Calculated properties

Within PBEsol, monoclinic CoPtPdNi (space group Pm) ((001) in-plane biaxial strain of +1%) is found to have a volume of 12.9 Å³/atom.
monoclinic ordered Ta₀.₂₅Nb₀.₇₅N (space group C2/m) was studied in r²SCAN, where its volume equals 10.8 Å³/atom.
trigonal Pb₂SnNb₃O₉ (space group P3̄m1) was studied in r²SCAN, where its lattice constant a equals 5.746 Å, its lattice constant c equals 6.987 Å, its density equals 7.943 g/cm³, its mean distance to the nearest neighbour equals 2.191 Å, its shortest distance from Sn to its first shell of neighbours equals 2.858 Å and its longest distance from Sn to its first shell of neighbours equals 2.873 Å.
monoclinic Pb₃HfTi₂O₉ (space group Pm) was studied in PBEsol, where its volume equals 13.1 Å³/atom.
Within PBE+D3(BJ), 2H-SnS2 (space group P-3m1) is found to have a density of 4.495 g/cm³, a mean distance to the nearest neighbour of 2.582 Å, a lattice constant a of 3.667 Å, a lattice constant c of 5.799 Å and a shortest distance from Sn to another atom of 2.582 Å. In the lab, SnS2 (P-3m1) shows a density of 4.5 g/cm³ (berndtite, synthetic) and a = 3.62, c = 5.85 Å (CdI2 type).
ZnPTe3 (space group R-3) was studied in rev-vdW-DF2, where its volume equals 28.2 Å³/atom.
Within PBEsol, inverse perovskite LiBaF₃ (shear strain of +3% between the [110] and [001] directions) is found to have a static dielectric constant of 15.2. Measurements on unstrained LiBaF3 (cubic, Pm-3m) find a static permittivity of 11.71.
Within PBEsol, tetragonal RbCuMgF₄ (space group P4/mmm) (remark: without LO-TO splitting) is found to have a highest zone-center phonon of 552 cm-1.
Ti3IrSi4 (space group Pm) (-3% uniaxial strain along [001]) was studied in PBE, where its density of states within about 0.2 eV of the Fermi level equals 0.538 states/eV per atom.
InBN2 (space group P-6m2) was studied in LDA, where its formation energy equals 0.87 eV/atom.
Within r²SCAN, rutile MgF₂ (remark: without LO-TO splitting) is found to have a highest zone-center phonon of 518 cm-1. Measurements on it find a highest zone-centre phonon of 515 cm⁻¹ (polarized Raman scattering at room temperature).
Within GW (G0W0 from PBE), orthorhombic HfSnO₄ (space group Cmmm) ((001) in-plane biaxial strain of +0.5%) is found to have a computed band gap of 3.87 eV.